δ-AuSn (P63/mmc) by MACE-MPA-0 (machine-learned potential) => atomic volume 23.8 Å³ per atom [observed: volume 22.35 Å³/atom (diffraction)]
Mg₃Y₆Cu₂Ni (Cmmm, No. 65), (010)-plane biaxial strain: -0.5% by PET-OMat-S (machine-learned potential) => atomic volume 23.7 Å³ per atom
CrIr₃ (Pm3̄m, No. 221) by SCAN+rVV10 => atomic volume 13.1 Å³ per atom
Sb₂Te₃ (P2₁/m, No. 11) by r²SCAN+rVV10 => atomic volume 34.5 Å³ per atom [observed: Sb2Te3 (R-3m): volume 31.97 Å³/atom (302 K, diffraction)]
FeMn₄ (I4/m, No. 87) by MEAM (force field) (remark: not the ground state) => atomic volume 12.3 Å³ per atom
10H-SiC (P3m1, No. 156), pressure: 16 GPa by GFN1-xTB (tight binding) => atomic volume 10.5 Å³ per atom [observed: SiC (P3m1) at ambient pressure: volume 10.34 Å³/atom (diffraction)]
antiperovskite Sr₃PbO (Pm3̄m, No. 221), (110)-plane biaxial strain: +1% by HSE06 hybrid DFT => atomic volume 28.1 Å³ per atom [observed: unstrained Sr3PbO (Pm-3m): volume 27.32 Å³/atom (diffraction)]
AgInTeSe (P1, No. 1) by PET-OMAD-S (machine-learned potential) => atomic volume 23.9 Å³ per atom
Zr6CuP2 (P-62m) by r2SCAN meta-GGA => atomic volume 18.9 Å³ per atom
AlPS₄ (I4̄, No. 82), (001)-plane biaxial strain: -1% by r2SCAN meta-GGA => atomic volume 22.5 Å³ per atom [observed: unstrained AlPS4 (P222): volume 23.99 Å³/atom (diffraction)]
YPd2Sn (Fm-3m), at 5 GPa by DFT (PBEsol) => atomic volume 18.1 Å³ per atom [observed: YPd2Sn (Fm-3m) at ambient pressure: volume 18.96 Å³/atom (diffraction)]
BiSbSeTe₂ (C2/m, No. 12) by rVV10 => atomic volume 33.2 Å³ per atom